First-principles data

compound  symmetry  case  method  remark  result  measured
KClF$_{6}$  R$\bar{3}$m  (11$\bar{2}$0) biaxial strain, ε = -0.8%  SCAN  doubtful  hole mass (harmonic mean over directions) 4.822 m_e  -
C$_{4}$H$_{10}$N$_{2}$O$_{2}$  Pnma  (100) biaxial strain, ε = +0.8%  HSE06+D3  -  volume 9 Å³ per atom  unstrained C4H10N2O2 (Pnma): volume 10.03 Å³/atom (293 K, diffraction)
YAuOS  Cmme  -  GW (G0W0@r2SCAN)  -  calculated smallest direct gap 0.903 eV  -
PdCo$_{2}$PtIn$_{2}$  P3m1  -  PET-OMat-S (machine-learned potential)  -  lowest optical phonon at the zone centre (negative if imaginary) 69.44 cm⁻¹  -
tetragonal SrC$_{2}$  I4/mmm  -  GW (G0W0@PBE)  -  calculated band gap 3.4 eV  -
FeSO$_{4}$  C2/c  at the lattice parameters of CuSO$_{4}$  GGA-PBEsol  -  net magnetic moment 0.7 μB per atom  -
Ge$_{4}$SiC$_{5}$  Cm  +1.5% uniaxial deformation along [010]  MACE-MPA-0 (machine-learned potential)  -  volume 12 Å³ per atom  -
InGa$_{7}$Se$_{7}$S  P3m1  at p = 4.5 GPa  HSE06@PBE  -  calculated band gap 1.4 eV  -
In$_{2}$Al$_{2}$AsSb$_{3}$  Fmm2  -  GGA-PBEsol  without LO-TO splitting  highest zone-center phonon frequency 320 cm⁻¹  -
InAl$_{2}$B$_{2}$As$_{5}$  C2  ordering with Cm symmetry, 53% of pairs unlike  r²SCAN  -  energy relative to the Cm order with 37% unlike pairs -5.346 meV/atom  -
Hf$_{3}$BN$_{2}$  Immm  -  LDA  -  density of states within about 0.2 eV of the Fermi level 0.236 states/eV per atom  -
NaMnO$_{2}$  P2/c  +1.5% uniaxial deformation along [001]  GGA-PBEsol  -  longest distance from Mn to its first shell of neighbours 1.918 Å; mean transverse strain -0.303 %  -